DFT results

We ran a learned potential, on a structure that the potential relaxed and DFT didn't on Ce$_{2}$Co$_{2}$O$_{7}$ (Fd$\bar{3}$m) and found that its equilibrium volume V$_{0}$ from ML force field relaxation only (no DFT relaxation) is 11.14 A^3/atom, its MLFF formation energy E$_{form}$ of the MLFF-optimised structure without DFT re-optimisation is -2.454 eV per atom and its ML-potential decomposition energy (negative if stable, structure relaxed by the potential and not by DFT) is 230 meV per atom. When the (001) surface of Mg11BeSi12SbAs23 (P1) is calculated with DFT-r2SCAN (remark: may be polar), the γ$_{surf}$ is 0.84 J m⁻². We ran DFT-r2SCAN on VRh$_{4}$Cu$_{3}$ (C2/m) and found that its volume is 12.9 A^3/atom. When KCa$_{3}$Ni$_{3}$Ru$_{6}$P$_{9}$ (Fmmm) is calculated with DFT-r2SCAN, the weighted surface energy of the Wulff shape is 0.60 J m⁻², the percentage of total facet area from the dominant form in the equilibrium morphology is 69 %, the ECS flatness is 5.05, the elongation of the equilibrium morphology is 1, the Wulff shape sphericity Ψ is 0.63 and the formation energy of a 5 nm nanoparticle is -0.751 eV per atom. When HfW$_{2}$N$_{4}$ (Pnnm) is calculated with DFT-r2SCAN, the ρ$_{calc}$ is 12.65 g cm⁻³, the cohesive energy is 7.02 eV per atom and the electronic DOS g(E$_{F}$) is 0.02 per eV per atom. We ran r2SCAN+rVV10 on Al$_{3}$SbTe$_{2}$Se (Pc) and found that its ρ$_{calc}$ is 4.25 g cm⁻³, its signed distance to the hull of all other phases (positive above) is 14 meV per atom and its cohesive energy is 3.64 eV per atom. We ran DFT-r2SCAN on Mo$_{2}$ZnSi$_{2}$ (P4/mbm) and found that its volume is 13.9 A^3/atom. When Ni$_{6}$IrZn$_{3}$Ga$_{2}$ (P$\bar{3}$m1) is calculated with DFT-r2SCAN, the heat of formation is -0.20 eV per atom. When B2O3 (Cmcm) is calculated with r2SCAN+rVV10, the self-trapping energy E$_{ST}$ of a hole is 0.69 eV and the separation between the STH level and the top of the valence band is 2.06 eV. When alpha-boron suboxide is calculated with DFT-r2SCAN, the magnetization M is 0.00 μB per atom. When Sm$_{4}$RhSn$_{4}$ (Pnma) is calculated with DFT-r2SCAN, the ρ$_{calc}$ is 8.27 g cm⁻³, the signed distance to the hull of all other phases (positive above) is 92 meV per atom and the electronic DOS g(E$_{F}$) is 0.58 per eV per atom. When Y$_{7}$Cu$_{16}$TiO$_{32}$ (P1) is calculated with DFT-HSE06 (remark: the magnetic order is undecided), the largest local moment is 0.71 μB, the μ$_{0M}$ is 0.18 T and the energy change from FM to the most stable non-FM ordering is 0.1 meV per magnetic atom. When cooperite (platinum(II) sulfide) is calculated with r2SCAN+rVV10, the volume is 18.4 A^3/atom. Measurements on PtS (P42/mmc) find a volume of 18.36 Å³/atom (diffraction). We ran r2SCAN+rVV10 on an Ag$_{3}$ZnO$_{4}$(0001) slab (R$\bar{3}$m) (remark: a learned potential puts a cut that couldn't be used 0.27 J/m² lower) and found that its IE (semilocal DFT) is 5.77 eV and its E$_{vac}$ − E$_{CBM}$ (semilocal DFT) is 5.65 eV. When ReAlGe (P4/nmm) is calculated with DFT-r2SCAN, the ρ$_{calc}$ is 11.05 g cm⁻³, the signed distance to the hull of all other phases (positive above) is 33 meV per atom and the cohesive energy is 5.18 eV per atom. When BaB4 (I4/mmm) is calculated with r2SCAN+rVV10, the incompressibility is 80 GPa.